compound & symmetry & system & theory & remark & computed band gap E$_g$ [eV] & measured \\
\hline
gallium oxide (Ga$_2$O$_3$) & - & slab cut parallel to the (100) plane, about 12 Å thick, with In for the outermost Ga & HSE06 & - & 3.6 & - \\
Mg$_2$O$_{12}$SnZn$_9$ & P31m, no. 157 & - & HSE06@PBE & - & 1.2 & - \\
Si2GeN4 & P21/m & (010) surface, 7.4 Å film & HSE06@PBE & - & 2.3 & - \\
SSeW & R3m, no. 160 & 2D sheet, 2 layers & SCAN & - & 1.1 & SSeW (R3m): optical gap 1.77 eV (film, 1 layer, 295 K, micro-photoluminescence peak) \\
SeTeV & P3m1, no. 156 & 2D sheet, 1 layer & PBE+D3(BJ) & - & 0.0 & - \\
alpha-mercuric iodide & - & 2D sheet, 2 layers & HSE06@PBE & - & 2.4 & bulk HgI2 (tetragonal, P42/nmc): band gap 2.13 eV (300 K, direct) \\
wulfenite (lead molybdate) & - & (001) surface plane, 15.4 Å film & HSE06@PBE & - & 4.1 & - \\
CHfOSr(11$\bar{2}$0) & R3m, no. 160 & 6.9 Å film & HSE06@PBE & - & 1.5 & - \\
AlB$_2$N$_2$P(100) & Imm2, no. 44 & 8.0 Å film & r2SCAN & doubtful: the gap is so narrow that the bands may be crossed or inverted & 0.0 & - \\
AlCu$_2$InO$_4$(11$\bar{2}$0) & R$\bar{3}$m, no. 166 & 6.1 Å film & RPBE+D3 & - & 0.4 & - \\
HfZrO4 & P-421m & (001) surface, 6.4 Å film & HSE06@PBE & - & 5.9 & - \\
zirconium nitride chloride (ZrNCl) & R$\bar{3}$m, no. 166 & - & PBEsol & - & 1.7 & band gap 2.5 eV \\
lithium hydride (LiH) & Fm$\bar{3}$m, no. 225 & (001) surface plane, 10.1 Å film & PBE0@PBE & - & 3.9 & - \\
Li6La2C2SeS & Cm & - & HSE06@PBE & doubtful: the step to a band edge, which was taken from another method's bands, may not hold here & 2.6 & - \\
stishovite (silica) & - & (100) surface plane, 6.3 Å film & HSE06@PBE & - & 6.5 & bulk SiO2 (P42/mnm): optical gap 8.75 eV (single crystal, 290 K, optical absorption threshold) \\
Al$_3$F$_{12}$Ga & Im$\bar{3}$m, no. 229 & - & HSE06@PBE & - & 8.6 & - \\